With DFT-PBEsol, we obtain for TaMoCo6 in #123 (at 5 GPa) a unit-cell edge length a of 5.024 Å, a c-axis lattice parameter of 3.549 Å, a mass density of 11.69 g cm⁻³, a mean nearest-neighbor separation of 2.483 Å, a shortest Mo nearest-neighbour distance of 2.485 Å and a longest Mo bond length in the first coordination shell of 2.512 Å. Calculations on BiPTa2O4Se4 in #8 with DFT-PBEsol yield a unit-cell edge length a of 11.45 Å, a unit-cell parameter b of 6.841 Å, a c-axis lattice parameter of 7.175 Å, a mass density of 6.674 g cm⁻³, a mean nearest-neighbor separation of 2.117 Å and a lattice angle β of the conventional cell of 119.6 deg. Calculations on tantalum tetratelluride in #124 (-1.2% biaxial strain in the (001) plane) with DFT-PBEsol yield a unit-cell edge length a of 6.410 Å, a c-axis lattice parameter of 6.790 Å, a mass density of 8.231 g cm⁻³, a mean nearest-neighbor separation of 2.856 Å, a shortest Te nearest-neighbour distance of 2.856 Å and a longest Te bond length in the first coordination shell of 3.249 Å. In experiments on unstrained TaTe4 (P4/mcc), a = 6.515, c = 6.811 Å (X-ray diffraction). Calculations on TlAl2CAs in #99 (+3% biaxial strain in the (001) plane) with DFT-PBEsol yield a unit-cell edge length a of 3.960 Å, a c-axis lattice parameter of 6.597 Å, a mass density of 5.543 g cm⁻³, a mean nearest-neighbor separation of 2.289 Å, a shortest As nearest-neighbour distance of 2.521 Å and a longest As bond length in the first coordination shell of 2.521 Å. With DFT-PBE, we obtain for Si2GeO6 in #5 (-1% uniaxial strain along [010]) a unit-cell edge length a of 8.794 Å, a unit-cell parameter b of 4.944 Å, a c-axis lattice parameter of 5.567 Å, a mass density of 3.084 g cm⁻³, a mean nearest-neighbor separation of 1.642 Å and a shortest Ge nearest-neighbour distance of 1.745 Å. With DFT-PBE, we obtain for MnCoPdNi in #47 a unit-cell edge length a of 3.685 Å, a unit-cell parameter b of 3.715 Å, a c-axis lattice parameter of 3.717 Å, a mass density of 9.105 g cm⁻³, a mean nearest-neighbor separation of 2.616 Å and a shortest Mn nearest-neighbour distance of 2.616 Å. With PBE+D3(BJ), we obtain for VSnS4 in P2/m (+3% biaxial strain in the (100) plane) a unit-cell edge length a of 5.267 Å, a unit-cell parameter b of 3.550 Å, a c-axis lattice parameter of 6.455 Å, a mass density of 4.099 g cm⁻³, a mean nearest-neighbor separation of 2.430 Å and a shortest V nearest-neighbour distance of 2.386 Å. With DFT-PBEsol, we obtain for lanthanum lutetium oxide in #11 (-1.2% biaxial strain in the (100) plane) a unit-cell edge length a of 5.876 Å, a unit-cell parameter b of 3.684 Å, a c-axis lattice parameter of 6.487 Å, a mass density of 8.558 g cm⁻³, a mean nearest-neighbor separation of 2.227 Å and a shortest O nearest-neighbour distance of 2.165 Å. With DFT (LDA), we obtain for Co3NiSi8 in #65 (+1% biaxial strain in the (001) plane) a unit-cell edge length a of 7.576 Å, a unit-cell parameter b of 10.70 Å, a c-axis lattice parameter of 3.707 Å, a mass density of 5.088 g cm⁻³, a mean nearest-neighbor separation of 2.292 Å and a shortest Co nearest-neighbour distance of 2.288 Å. Calculations on HfSSe in #10 (+0.75% biaxial strain in the (100) plane) with PBE+D3(BJ) yield a unit-cell edge length a of 5.925 Å, a unit-cell parameter b of 3.689 Å, a c-axis lattice parameter of 6.375 Å, a mass density of 6.902 g cm⁻³, a mean nearest-neighbor separation of 2.590 Å and a shortest S nearest-neighbour distance of 2.550 Å. Calculations on ordered Ge0.5Si4.5C2 in #8 (+1% biaxial strain in the (100) plane) with DFT-r2SCAN yield a unit-cell edge length a of 14.98 Å, a unit-cell parameter b of 3.427 Å, a c-axis lattice parameter of 8.541 Å, a mass density of 3.072 g cm⁻³, a mean nearest-neighbor separation of 1.970 Å and a shortest C nearest-neighbour distance of 1.906 Å. With DFT-PBEsol, we obtain for ordered InP0.5As0.5 in #115 (-1% uniaxial strain along [001]) a unit-cell edge length a of 4.244 Å, a c-axis lattice parameter of 5.917 Å, a mass density of 5.228 g cm⁻³, a mean nearest-neighbor separation of 2.573 Å, a shortest P nearest-neighbour distance of 2.558 Å and a longest P bond length in the first coordination shell of 2.558 Å. Calculations on CoNiGe4 in #166 (+1% uniaxial strain along [0001]) with DFT-PBEsol yield a unit-cell edge length a of 3.959 Å, a c-axis lattice parameter of 19.68 Å, a mass density of 7.611 g cm⁻³, a mean nearest-neighbor separation of 2.423 Å, a shortest Ni nearest-neighbour distance of 2.443 Å and a longest Ni bond length in the first coordination shell of 2.482 Å. Calculations on α-trisilicon tetranitride (+1% biaxial strain in the (0001) plane) with DFT-PBEsol yield a unit-cell edge length a of 7.851 Å, a c-axis lattice parameter of 5.603 Å, a mass density of 3.115 g cm⁻³, a mean nearest-neighbor separation of 1.738 Å, a shortest Si nearest-neighbour distance of 1.731 Å and a longest Si bond length in the first coordination shell of 1.758 Å. As measured, unstrained Si3N4 (α, P31c) has a = 7.748, c = 5.617 Å (polycrystal, X-ray diffraction) and a density of 3.2 g/cm³ (300 K). With DFT-PBE, we obtain for LuFe6Ge6 in #191 a unit-cell edge length a of 5.076 Å and a c-axis lattice parameter of 8.113 Å. Measurements on LuFe6Ge6 (P6/mmm) find a = 5.097, c = 8.083 Å (powder X-ray diffraction). Calculations on Ir5Co3Al8 in #38 (-1% biaxial strain in the (100) plane) with DFT (LDA) yield a unit-cell edge length a of 2.957 Å, a unit-cell parameter b of 5.783 Å, a c-axis lattice parameter of 23.00 Å, a mass density of 11.43 g cm⁻³, a mean nearest-neighbor separation of 2.489 Å and a shortest Co nearest-neighbour distance of 2.425 Å. Calculations on ordered Mg0.25Cd0.75Se in #38 (-3% uniaxial strain along [100]) with DFT-PBE yield a unit-cell edge length a of 4.225 Å, a unit-cell parameter b of 8.697 Å, a c-axis lattice parameter of 12.54 Å, a mass density of 4.884 g cm⁻³, a mean nearest-neighbor separation of 2.636 Å and a shortest Cd nearest-neighbour distance of 2.662 Å. Calculations on Pt4Ni2Ge3 in #38 (-0.5% uniaxial strain along [001]) with DFT-PBEsol yield a unit-cell edge length a of 3.276 Å, a unit-cell parameter b of 11.74 Å, a c-axis lattice parameter of 6.685 Å, a mass density of 14.41 g cm⁻³, a mean nearest-neighbor separation of 2.448 Å and a shortest Ge nearest-neighbour distance of 2.374 Å. With DFT-PBEsol, we obtain for tungsten digermanide in #139 a unit-cell edge length a of 3.306 Å, a c-axis lattice parameter of 8.195 Å, a mass density of 12.20 g cm⁻³, a mean nearest-neighbor separation of 2.677 Å, a shortest Ge nearest-neighbour distance of 2.669 Å and a longest Ge bond length in the first coordination shell of 2.763 Å. Measurements on WGe2 (I4/mmm) find a = 3.32, c = 8.192 Å (β, C11b MoSi2-type, high-pressure synthesised phase) and a density of 12.1 g/cm³ (MoSi2 type, X-ray density, Ge-rich limit of homogeneity range, X-ray powder diffraction). With DFT-PBE, we obtain for KNaO in F-43m a unit-cell edge length a of 6.104 Å, a mass density of 2.281 g cm⁻³ and a mean nearest-neighbor separation of 2.643 Å. Calculations on SnGe4Si7 in #8 (+0.75% uniaxial strain along [010]) with DFT-r2SCAN yield a unit-cell edge length a of 20.55 Å, a unit-cell parameter b of 3.990 Å, a c-axis lattice parameter of 6.858 Å, a mass density of 3.792 g cm⁻³, a mean nearest-neighbor separation of 2.392 Å and a shortest Si nearest-neighbour distance of 2.335 Å. With DFT-PBEsol, we obtain for lanthanum orthoniobate in #65 a unit-cell edge length a of 7.212 Å, a unit-cell parameter b of 7.378 Å, a c-axis lattice parameter of 3.275 Å, a mass density of 5.639 g cm⁻³ and a mean nearest-neighbor separation of 2.044 Å. Experiment gives LaNbO4 (monoclinic, C2/c) a density of 5.906 g/cm³ (powder, X-ray density, XRD unit cell). With DFT-PBEsol, we obtain for α-caesium chloride (-1% biaxial strain in the (111) plane) a unit-cell edge length a of 4.048 Å, a mass density of 4.215 g cm⁻³, a mean nearest-neighbor separation of 3.491 Å, a shortest Cl nearest-neighbour distance of 3.491 Å, a longest Cl bond length in the first coordination shell of 3.550 Å and a (111) out-of-plane strain of 0.893 %. Experimentally, unstrained CsCl (CsCl structure, Pm-3m) has a density of 3.99 g/cm³ (295 K). Experimentally, unstrained CsCl (CsCl type, Pm-3m) has a = 4.11 Å (298 K). Calculations on SbCoS3 in #99 (at 2.5 GPa) with DFT-PBEsol yield a unit-cell edge length a of 4.155 Å, a c-axis lattice parameter of 5.195 Å, a mass density of 5.128 g cm⁻³, a mean nearest-neighbor separation of 2.253 Å, a shortest Sb nearest-neighbour distance of 2.665 Å and a longest Sb bond length in the first coordination shell of 2.665 Å. With PBE+D3(BJ), we obtain for ordered WS1.25Se0.75 in #8 (+1% biaxial strain in the (100) plane) a unit-cell edge length a of 25.31 Å, a unit-cell parameter b of 3.232 Å, a c-axis lattice parameter of 5.596 Å, a mass density of 8.426 g cm⁻³, a mean nearest-neighbor separation of 2.446 Å and a shortest W nearest-neighbour distance of 2.413 Å. With DFT-r2SCAN, we obtain for ordered Mg0.25Zn0.75O in #156 (+0.5% biaxial strain in the (0001) plane) a unit-cell edge length a of 3.268 Å, a c-axis lattice parameter of 10.31 Å, a mass density of 4.953 g cm⁻³, a mean nearest-neighbor separation of 1.977 Å, a shortest Zn nearest-neighbour distance of 1.978 Å and a longest Zn bond length in the first coordination shell of 1.992 Å. With DFT-PBEsol, we obtain for HfWN2 in P-6m2 a unit-cell edge length a of 2.920 Å, a c-axis lattice parameter of 5.835 Å, a mass density of 15.05 g cm⁻³ and a mean nearest-neighbor separation of 2.191 Å. Calculations on Ba3TiO5 in I4/mcm (at 4 GPa) with DFT-PBE yield a unit-cell edge length a of 7.269 Å, a c-axis lattice parameter of 11.85 Å, a mass density of 5.728 g cm⁻³, a mean nearest-neighbor separation of 2.223 Å, a shortest Ba nearest-neighbour distance of 2.640 Å and a longest Ba bond length in the first coordination shell of 3.014 Å. With DFT-PBE, we obtain for CuGaW2O8 in #3 (-4.5% biaxial strain in the (001) plane) a unit-cell edge length a of 4.458 Å, a unit-cell parameter b of 5.471 Å, a c-axis lattice parameter of 5.186 Å, a mass density of 8.257 g cm⁻³, a mean nearest-neighbor separation of 1.884 Å and a shortest O nearest-neighbour distance of 1.815 Å. With rev-vdW-DF2, we obtain for ZrSn2S6 in P-3m1 a unit-cell edge length a of 3.676 Å, a c-axis lattice parameter of 17.57 Å, a mass density of 4.207 g cm⁻³ and a mean nearest-neighbor separation of 2.585 Å. Calculations on Ta3NiAl2B in #227 with DFT-PBE yield a unit-cell edge length a of 11.74 Å. Calculations on Li6O2ClBr in #123 with DFT-r2SCAN yield a unit-cell edge length a of 3.902 Å, a c-axis lattice parameter of 7.807 Å, a mass density of 2.640 g cm⁻³, a mean nearest-neighbor separation of 2.102 Å, a shortest Li nearest-neighbour distance of 1.914 Å and a longest Li bond length in the first coordination shell of 1.989 Å.